Tin-site antimony (site 1 of 2) in Br₆LiNaSn₂ [R3] (1/6 substitution) was studied in DFT (LDA), where its theoretical widest gap in the density of states around EF equals 1.858 eV and its theoretical E_gap (HOMO-LUMO) equals 0.000 eV.

In the lab, undoped GaLaO3 (orthorhombic perovskite, Pnma) shows a band gap of 4.4 eV. Within hybrid DFT (HSE06), gallium-site chromium in rhombohedral GaLaO₃ (1/8 substitution) is found to have a theoretical widest gap in the density of states around EF of 5.177 eV, a theoretical E_gap (HOMO-LUMO) of 5.177 eV, a net μ_spin per cell of 3 μB and a largest atomic spin magnetic moment of 2.561 μB.

Ca₂O₄Zr [Pbam] was studied in hybrid DFT (HSE06), where its theoretical widest gap in the density of states around EF equals 5.514 eV and its theoretical E_gap (HOMO-LUMO) equals 5.514 eV.

A neutral sulfur antisite on the tellurium site in HgS₂TeZn₂ [P3m1] (24 atoms per supercell) was studied in hybrid DFT (HSE06), where its theoretical widest gap in the density of states around EF equals 0.983 eV and its theoretical E_gap (HOMO-LUMO) equals 0.983 eV.

Within TASK, CaHfLa₂O₆ [R3] is found to have a theoretical widest gap in the density of states around EF of 5.994 eV and a theoretical E_gap (HOMO-LUMO) of 5.994 eV.

orthorhombic O₃PbZr was studied in r2SCAN0+SOC, where its theoretical widest gap in the density of states around EF equals 4.624 eV and its theoretical E_gap (HOMO-LUMO) equals 4.624 eV.

Within hybrid DFT (HSE06), Ba2LaTaO6 [C2/m] is found to have a theoretical widest gap in the density of states around EF of 5.112 eV and a theoretical E_gap (HOMO-LUMO) of 5.112 eV.

C substituting for Ge (site 1 of 3) in Ge3Si [Pmma] (1 in 24) was studied in DD-RSH-CAM, where its theoretical widest gap in the density of states around EF equals 0.379 eV and its theoretical E_gap (HOMO-LUMO) equals 0.379 eV.

When undoped Cu2Se4SiZn (wurtz-stannite, Pmn21) is measured, the band gap is 2.2 eV (300 K, indirect). Zinc-site lead in Cu₂Se₄SiZn [Pmn2₁] (1/4 substitution) was studied in DFT (LDA), where its theoretical widest gap in the density of states around EF equals 0.548 eV and its theoretical E_gap (HOMO-LUMO) equals 0.548 eV.

Within PBE0, LiOsCl6 [C2/m] is found to have a theoretical widest gap in the density of states around EF of 2.670 eV, a theoretical E_gap (HOMO-LUMO) of 2.670 eV and a largest atomic spin magnetic moment of 1.896 μB.

As measured, undoped O2Te (P43212) has a band gap of 3.69 eV (powder, 295 K, diffuse reflectance). Tellurium-site gallium in α-O₂Te [P4₁2₁2] (1/8 substitution) was studied in hybrid DFT (HSE06) (remark: doubtful: a hybrid seldom loses a moment, so this one has probably kept a false state from its start), where its theoretical widest gap in the density of states around EF equals 3.698 eV, its theoretical E_gap (HOMO-LUMO) equals 0.000 eV, its net μ_spin per cell equals 0.000 μB and its largest atomic spin magnetic moment equals 0.000 μB.

When V2O5 (Pmmn) is measured, the band gap is 2.3 eV. Within WC, V2O5 [Fdd2] is found to have a theoretical widest gap in the density of states around EF of 2.828 eV and a theoretical E_gap (HOMO-LUMO) of 2.828 eV.